First-principles data

| Compound | Space group | System | observed | Method | Remark | Result |
|---|---|---|---|---|---|---|
| double perovskite strontium magnesium tungstate | I4/m | -2.4% equibiaxial strain in (001) | - | DFT (PBE) | doubtful | directional harmonic mean hole mass ⟨1/m_h*⟩⁻¹ 8.064 m_e |
| Sn2SSe3 | P-3m1 | on the lattice of Mo2SSe3 | - | r2SCAN+D3(BJ) | - | mean nearest-neighbour distance 2.643 Å; mean distance d_avg of the 6 nearest atoms from the Sn site 2.660 Å |
| ordered Ta0.5Nb0.5N | P3m1 | +1% uniaxial deformation along [11-20] | - | DFT (PBEsol) | - | density of states within about 0.4 eV of the Fermi energy 0.195 states/eV per atom; strain energy 1.772 meV per atom; stress along the uniaxial loading direction (positive for tension) 5.375 GPa |
| ZrTi2N3 | I4/mmm | - | - | DFT (PBE) | - | mean atomic volume 10.6 Å^3/atom |
| Zn2Ta2O7 | C2/m | - | - | DFT (PBE) | - | mean atomic volume 14.0 Å^3/atom |
| L10 CoPt | P4/mmm | - | volume = 13.34 Å³/atom (diffraction) | DFT (PBE) | - | mean atomic volume 13.5 Å^3/atom |
| AgInSeS | I212121 | +2% biaxial strain in the (010) plane, other dimensions held | - | DFT (PBE) | - | strain energy 6.214 meV per atom; mean biaxial stress (tension positive) 1.814 GPa |
| wurtzite zinc selenide | P6_3mc | at 2 gigapascals | ZnSe (F-43m) at ambient pressure: hole mass = 0.6 m_e (density-of-states) | DFT (PBE) | - | directional harmonic mean hole mass ⟨1/m_h*⟩⁻¹ 0.277 m_e |
| TiWN2 | P-6m2 | - | - | DFT (PBEsol) | - | density of states within about 0.2 eV of the Fermi energy 0.217 states/eV per atom; average band velocity magnitude at E_F 2.427 10⁵ m/s |
| HfTaCrN3 | Imm2 | - | - | DFT (PBEsol) | - | net magnetization 0.31 Bohr magnetons per atom |
| V2Te3 | R-3 | -2% biaxial strain in the (0001) plane | - | DFT-LDA | - | net magnetization 0.72 Bohr magnetons per atom |
| Sr2ZrTiO6 | Pmm2 | - | - | HSEsol | - | calculated energy band gap 4.00 eV |
| ordered Si0.5Ge0.5 | P6_3/mmc | - | - | r2SCAN+rVV10 | - | density of states within about 0.2 eV of the Fermi energy 0.346 states/eV per atom |
| WMoTe4 | Cm | at 3 GPa | - | PBE+D3(BJ) | - | min. optical phonon freq. at Γ (imag. as negative) 73.81 cm⁻¹ |
| Ba2NbTiO6 | P4/mmm | - | - | DFT (PBEsol) | - | density of states within about 0.2 eV of the Fermi energy 0.199 states/eV per atom |
| Ba2TiRuO6 | Pmm2 | - | - | DFT (PBEsol) | - | mean atomic volume 12.6 Å^3/atom |
| MoSSe | P-6m2 | -1.5% uniaxial strain along [11-20], other dimensions held | - | PBE+D3(BJ) | doubtful | CBM effective mass 0.53 m_e |
| In2Ga2SbAs2P | Pmm2 | - | - | DFT (PBE) | - | volumetric mass density 5.101 g/cc; mean nearest-neighbour distance 2.544 Å; length of lattice vector a 4.252 Å; lattice constant b 8.513 Å; c-axis lattice parameter 6.041 Å; mean distance d_avg of the 4 nearest atoms from the Ga site 2.549 Å |
| berndtite (tin disulfide) | P-3m1 | uniaxial ε_[11-20] = -3%, ε_⊥ = 0 | - | PBE+rVV10L | - | strain energy 8.684 meV per atom; stress along the uniaxial loading direction (positive for tension) -4.046 GPa |
| Cd3SeTe2 | P3m1 | at the lattice parameters of Hg3SeTe2 | - | DFT (PBEsol) | - | Hill-averaged shear modulus G_H 14.60 GPa; aggregate Young's modulus Y (VRH) 39.16 GPa; elastic modulus C11 64.23 GPa; elastic modulus C12 30.83 GPa; elastic modulus C13 27.49 GPa |
| MgAu2PbSn2 | R3m | - | - | DFT-LDA | - | ΔE_f -0.21 eV per atom |
| MgZn4O5 | R3m | +3% biaxial strain in the (0001) plane | - | DFT (PBEsol) | - | directional harmonic mean hole mass ⟨1/m_h*⟩⁻¹ 0.627 m_e; strain energy 16.39 meV per atom; mean biaxial stress (tension positive) 7.396 GPa |
| InGaSSe | R3m | +0.8% equibiaxial strain in (0001) | - | MACE-MPA-0+D3(BJ) (machine-learned potential) | - | strain energy 1.131 meV per atom; mean biaxial stress (tension positive) 0.854 GPa |
| germanium selenide | - | 2D sheet | - | DFT (PBE) | - | min. optical phonon freq. at Γ (imag. as negative) 73.74 cm⁻¹ |